First-principles data

With r2SCAN+U, we obtain for NaCoF4 (P21/c) a magnetic moment of 0.00 Bohr magnetons per atom.
Experiment gives Cs2Hg3I8 (Cm) a density of 5.14 g/cm³ (single crystal). With r2SCAN+rVV10, we obtain for Cs2Hg3I8 (Cm) a mass density of 5.39 g/cc, an energy above the convex hull of competing phases of -2 meV atom⁻¹ and a cohesive energy of 1.99 eV/atom.
With PBE0, we obtain for LiAlS2 (Pna21) a formation energy of -1.44 eV/atom.
With r2SCAN+rVV10 with independent particles and HSE06's gap, at long wavelengths, we obtain for AgPb2BS4 (I-42m) (gap: HSE06, wavelength: 589, thickness: 500) an independent-particle refractive index in the long-wavelength limit of 3.50 and a long-wavelength birefringence in the independent-particle approximation of 0.214.
Calculations on BaLa2Th2O8 (R-3m) with r2SCAN meta-GGA yield a mass density of 7.85 g/cc, an energy above the convex hull of competing phases of 11 meV atom⁻¹ and a cohesive energy of 7.20 eV/atom.
Calculations on NaMn2HO2 (Cc) with r2SCAN meta-GGA yield a mass density of 3.59 g/cc, an energy above the convex hull of competing phases of 32 meV atom⁻¹ and a cohesive energy of 3.96 eV/atom.
When VO (Fm-3m) is measured, the volume is 8.74 Å³/atom (diffraction). With r2SCAN+U, we obtain for VO (Amm2) a volume per atom of 10.1 Å³ per atom.
In experiments on NbC (Fm-3m), the volume is 11.16 Å³/atom (diffraction) and the formation enthalpy is -141 kJ/mol. With DFT (PBE), we obtain for rock-salt NbC (Fm-3m) (compare: mixture) an equilibrium volume V0 (GGA-PBE) of 11.28 Å³ per atom and a PBE formation energy of -0.543 eV/atom.
Calculations on spinel CdAl2O4 with r2SCAN+rVV10 yield a shear modulus of 71 GPa and a modulus of elasticity of 189 GPa.
With r2SCAN+U, we obtain for Ti7F27 (P1) a theoretical smallest valence-to-conduction band separation at the same k-point of 1.61 eV.
Calculations on Ti2ON (R-3m) with DFT (PBE) yield a magnetic moment of 0.00 Bohr magnetons per atom.
With DFT (PBE), we obtain for Na2ZnGeO4 (Pc) a magnetic moment of 0.00 Bohr magnetons per atom.
Calculations on delafossite AgScO2 with DFT (PBE) yield a formation energy of -2.27 eV/atom.
With r2SCAN meta-GGA, we obtain for MgTiH4 (P4/mmm) (spin-unpolarized) a mass density of 2.74 g/cc, a cohesive energy of 2.96 eV/atom and a density of states at the Fermi level of 0.28 per eV per atom.
With r2SCAN meta-GGA, we obtain for PaBeGe (P4/nmm) (remark: the magnetic order is undecided) a largest atomic magnetic moment of 0.46 μ_B, a saturation magnetization of 0.00 T, an abs(P(EF)) of 0.0 % and a ferromagnetic stabilization energy relative to the lowest competing magnetic order of -3 meV per magnetic atom.
Experimentally, CuS2 (P21) has a volume of 15.46 Å³/atom (293 K, diffraction). Calculations on CuS2 (P-3) with r2SCAN meta-GGA yield a volume per atom of 18.0 Å³ per atom.